First-principles data

Compound & Space group & Case & Functional & Pourbaix decomposition energy at pH 7 and 0.4 V [eV per atom] & Mole fraction of constituent elements other than O and H leached or evolved as gas at 0.4 V, pH 7 [%] & Pilling–Bedworth ratio for the O-containing solids formed at pH 7 and 0.4 V \\
\hline
SnCo$_{4}$BaO$_{7}$ & I$\bar{4}$, no. 82 & pH: 7 & a Pourbaix diagram (r²SCAN+U, with tabulated energies of ions and oxides) & 0.21 & 83 & 0.2 \\